DFT results

compound; space group; case; method; volume [Å³/atom]; lab value
monoclinic ordered Si0.5Sn0.5; C2/c, monoclinic; (001)-plane biaxial strain: -0.5%; MACE-MPA-0 (machine-learned potential); 27.0; -
monoclinic Al2Cu3ScO6; C2/m, monoclinic; -; SevenNet-0+D3(BJ) (machine-learned potential); 10.8; -
rhombohedral NbWCN; R3m, rhombohedral; -; PBE; 10.9; -
WS3; P6/mmm; -; GFN1-xTB (tight binding); 27.6; -
rhombohedral ordered Sc0.6Al0.4N; R-3m, rhombohedral; (0001)-plane biaxial strain: +2.4%; PET-OMAD-S+D3(BJ) (machine-learned potential); 10.1; -
w-InN; -; -; PET-MAD-S 1.6 (machine-learned potential); 15.5; volume = 15.39 Å³/atom (diffraction)
In3AlP4; Cm; -1.6% uniaxial strain along [001]; PBE; 24.6; -
tetragonal GaCo3Mn3Ge; P4mm, tetragonal; uniaxially strained by +1% along [001]; PBEsol; 11.4; -
monoclinic Sn4CuAu3; C2/m, monoclinic; (001)-plane biaxial strain: -1%; PET-OMAD-S (machine-learned potential); 21.3; -
B1 NaI; -; uniaxially strained by -1.5% along [111]; PBE+D3; 32.7; unstrained NaI (Fm-3m): volume = 33.90 Å³/atom (diffraction)
rhombohedral Al2LuLaO6; R32, rhombohedral; -; revPBE; 11.0; -
AlBCSe; P3m1; -; rVV10; 12.8; -